First-principles data

Q: What does PBEsol give for InGa<sub>2</sub>BP<sub>4</sub> in R3m, rhombohedral (+1% (0001) biaxial strain)?
A: The V/N is 19.4 A^3/atom.

Experiment gives unstrained Nb3Si (Pm-3m) a volume of 18.79 Å³/atom (diffraction).
Task: estimate the PET-MAD-S 1.6 (machine-learned potential) result for A15 Nb<sub>3</sub>Si in Pm-3n, cubic (+0.5% [110] uniaxial strain).
Answer: V/N 16.7 A^3/atom

Q: What does r2SCAN give for Ba<sub>5</sub>Ga in P4/mmm, tetragonal?
A: The V/N is 54.6 A^3/atom.

Q: What does r2SCAN give for LaMn<sub>2</sub>AlGaC in P4mm, tetragonal?
A: The V/N is 16.2 A^3/atom.

In the lab, Cu3SbSe4 (I-42m) shows a volume of 22.59 Å³/atom (diffraction).
Q: What does PET-OMat-S (machine-learned potential) give for Cu<sub>3</sub>SbSe<sub>4</sub> in P-43m, cubic?
A: The V/N is 23.3 A^3/atom.

Task: estimate the r2SCAN result for Al<sub>3</sub>Ga<sub>2</sub>PAs<sub>4</sub> in Imm2, orthorhombic (pressurized to 2 GPa).
Answer: V/N 21.8 A^3/atom

Q: What does SevenNet-0 (machine-learned potential) give for La<sub>4</sub>In<sub>2</sub>O in I4/mmm, tetragonal?
A: The V/N is 30.3 A^3/atom.

Q: What does PBEsol give for Na<sub>2</sub>CdS<sub>2</sub> in P3m1, trigonal?
A: The V/N is 21.8 A^3/atom.

Task: estimate the optB88-vdW result for La<sub>5</sub>Ag in P4/mmm, tetragonal (+3% (110) biaxial strain).
Answer: V/N 35.8 A^3/atom

Q: What does HSE06 give for Mn4Pd3Fe in P4/mmm?
A: The V/N is 15.4 A^3/atom.

Task: estimate the OFR2 result for Al2Y in I4/mmm.
Answer: V/N 20.6 A^3/atom

Q: What does EAM (force field) give for TaNi in P4/nmm, tetragonal (+0.75% (001) biaxial strain)?
A: The V/N is 14.2 A^3/atom.